* CsO2Cl (Cmcm, #63), biaxially strained by +3% in the (100) plane: DFT (PBEsol) volume 23 Å³/atom
* Ag5Al (Cmmm): HSE06 hybrid DFT density of states within about 0.2 eV of the Fermi level 0.252 states/eV per atom
* Co-Pt-Cu compound CoPt2Cu2 (P-3m1, #164): MACE-MPA-0 (machine-learned potential) lowest optical phonon at the zone centre (negative if imaginary) 50.75 cm⁻¹
* Co-Al compound Co5Al6 (Immm, #71): DFT (PBEsol) formation energy -0.6 eV/atom
* Ga3AlAs3Sb (R3m, #160), biaxially strained by +2.4% in the (0001) plane: GFN1-xTB (tight binding) volume 25 Å³/atom
* VPd5Te (vanadium palladium telluride) (P4/mmm, #123): DFT (PBEsol) volume 16 Å³/atom
* SnSe (F-43m): HSE06 hybrid DFT (remark: doubtful: it includes the strain energy of another functional's geometry) formation energy -0.1 eV/atom [experimental value: SnSe (Pnma): formation enthalpy = -88.7 kJ/mol (298.15 K)]
* Cu2TiSe2Te (Imm2, #44), +3% equibiaxial strain in (001), other strain components zero: DFT (PBEsol) (remark: doubtful: the gap is so narrow that the bands may be inverted) hole mass (harmonic mean over directions) 0.542 m_e
* Cs2HgTe2 (C2/m): DFT (PBEsol) hole mass (harmonic mean over directions) 0.640 m_e
* SrPtF6 (strontium platinum fluoride) (Fm-3m, #225), biaxially strained by +4.5% in the (001) plane: DSH computed band gap 9.3 eV
* Sc2InO (R-3m): r2SCAN meta-GGA density of states within about 0.2 eV of the Fermi level 0.301 states/eV per atom, mean Fermi velocity 5.038 10⁵ m/s
* MoW3Te8 (molybdenum tungsten telluride) (Imm2, #44), biaxially strained by +1% in the (010) plane: r2SCAN+rVV10 energy relative to the unstrained cell 2.429 meV/atom, mean in-plane stress, positive in tension 1.537 GPa
* Cr-Ru compound Cr8Ru (I4/mmm, #139), +3% equibiaxial strain in (001), other strain components zero: MACE-MPA-0 (machine-learned potential) energy relative to the unstrained cell 31.85 meV/atom, mean in-plane stress, positive in tension 13.32 GPa
* B-tantalum pentoxide, biaxially strained by +1% in the (100) plane: HSE06 hybrid DFT volume 12 Å³/atom [experimental value: unstrained Ta2O5 (Pmmm): volume = 12.73 Å³/atom (diffraction)]
* RbYO2 (P63/mmc), at 10 GPa: DFT (PBEsol) lattice constant a 3.367 Å, lattice constant c 12.39 Å, density 5.636 g/cm³, mean distance to the nearest neighbour 2.379 Å, mean distance from the Rb site to its 6 nearest neighbours 2.761 Å
* Rb5RhSeO2 (P4/mmm, #123): SevenNet-l3i5+D3(BJ) (machine-learned potential) volume 32 Å³/atom